In experiments on RbCoF3 (phase not stated), the ordered moment is 3 μB (for Co, 4.2 K). At the r2SCAN0 level, RbCoF3 in Pm-3m shows a spin moment of Co of 2.68 μB.
Experiment gives Fe2TiO4 (ulvöspinel, Fd-3m) a saturation moment per atom of 0.029 μB (in a saturating field, approximate; weak net moment of a nominal antiferromagnet). At the PBE0 level, inverse spinel Fe2TiO4 in Imma shows a magnetic moment of 0.00 μB per atom.
Experiment gives La2S3 (Pnma) a formation enthalpy of -1184.1 kJ/mol (rhomb, 298 K). According to DFT-LDA, alpha-La2S3 has a formation energy of -2.28 eV per atom.
In the lab, Ta5Ge3 (I4/mcm) shows a = 6.599, c = 12.01 Å (α). According to r2SCAN-L, Ta5Ge3 in I4/mcm has a lattice constant a of 6.645 Å and a lattice constant c of 12.062 Å.
Measurements on ErSi (Cmcm) find a = 4.19, b = 10.35, c = 3.78 Å (diffraction, on the paper's own axes). At the DFT-LDA level, ErSi in Cmcm shows a lattice constant a of 4.141 Å, a lattice constant b of 10.223 Å and a lattice constant c of 3.735 Å.
At the r2SCAN+D4 level, hercynite (FeAl2O4) (remark: in its own antiferromagnetic order) shows a magnetic moment of 0.00 μB per atom.
In the lab, CsIO3 (phase not stated) shows a formation enthalpy of -526.3 kJ/mol (298 K). At the rVV10 level, CsIO3 in R3m shows a formation energy of -1.11 eV per atom.
At the r2SCAN+D3 level, Heusler Ni2NbAl shows a volume of 13.0 Å³ per atom.
Experiment gives Ni2MnSn (Fm-3m) a volume of 13.85 Å³/atom (diffraction). According to rev-vdW-DF2, Heusler Ni2MnSn in Fm-3m has a volume of 13.6 Å³ per atom.
At the DD-RSH-CAM with spin-orbit coupling level, Cs2AgInCl6 double perovskite in Fm-3m (lattice parameters and atomic positions from r2SCAN+rVV10) shows a calculated band gap of 4.20 eV.
Measurements on Rh (Fm-3m) find a Debye temperature of 480 K (0 K). According to B3LYP, fcc Rh has a Debye temperature of 465 K.
In experiments on In2O3 (phase not stated), the Young's modulus is 160.03 GPa (film, 298 K, crystallised by plasma bombardment at -800 V bias, on glass, 30 nm indentation depth, nanoindentation). At the MS2 level, bixbyite In2O3 in Ia-3 shows an isotropic shear modulus of 60.4 GPa, an isotropic Young's modulus of 161 GPa, an isotropic Poisson's ratio of 0.335, an elastic constant C11 of 242 GPa, an elastic constant C12 of 122 GPa and an elastic constant C13 of 122 GPa.
Experiment gives FeTiO3 (R-3) an ordered moment of 4 μB (for Fe, approximate, neutron diffraction). At the r2SCAN meta-GGA level, ilmenite FeTiO3 shows a spin moment of Fe of 3.51 μB.
Experiment gives Cu (Fm-3m) a shear modulus of 48 GPa (bulk), a Young's modulus of 124 GPa (bulk), a Poisson's ratio of 0.35 (fcc, 293 K), a C11 of 170 GPa (fcc, single crystal, listed beside 0 K calculations) and a C12 of 122 GPa. According to vdW-DF2, Cu in Fm-3m has an isotropic shear modulus of 32.5 GPa, an isotropic Young's modulus of 88.3 GPa, an isotropic Poisson's ratio of 0.356, an elastic constant C11 of 126 GPa, an elastic constant C12 of 90.3 GPa and an elastic constant C13 of 90.3 GPa.
At the r2SCAN0 level, scheelite LiLuF4 shows an isotropic shear modulus of 37.8 GPa, an isotropic Young's modulus of 100 GPa, an isotropic Poisson's ratio of 0.327, an elastic constant C11 of 142 GPa, an elastic constant C12 of 61.6 GPa and an elastic constant C13 of 70.2 GPa.
Measurements on NaIO4 (I41/a) find a volume of 14.18 Å³/atom (diffraction). At the r2SCANh level, scheelite-type NaIO4 in I4_1/a shows a volume of 13.8 Å³ per atom.
According to BEEF-vdW, C15 YbAl2 has a volume of 20.4 Å³ per atom.
Experimentally, Rh2CuSn (Fm-3m) has a = 6.146 Å (Heusler). At the PBE0 level, Heusler Rh2CuSn shows a lattice constant a of 6.143 Å.
According to PBE+U, ZnWO4 in P2/c has an elastic constant C33 of 268 GPa, an elastic constant C44 of 58.5 GPa and an elastic constant C66 of 17.0 GPa.
At the RPBE level, monoclinic Ag3VO4 shows a calculated band gap of 1.52 eV.
At the revPBE level, K4Nb6O17 in Pna2_1 (remark: without LO-TO splitting) shows a highest zone-center phonon of 875 cm⁻¹.
In experiments on BaB6 (Pm-3m), the formation enthalpy is -79.6 kcal/mol (298 K). According to HSE06 hybrid DFT, BaB6 in Pm-3m has a formation energy of -0.46 eV per atom.
According to PBE+D3, B2 TiNi in Pm-3m has a magnetic moment of 0.00 μB per atom.
According to r2SCAN+rVV10, ordered GaSn0.5Ge0.5S3 in Fdd2 has a formation energy of -0.59 eV per atom.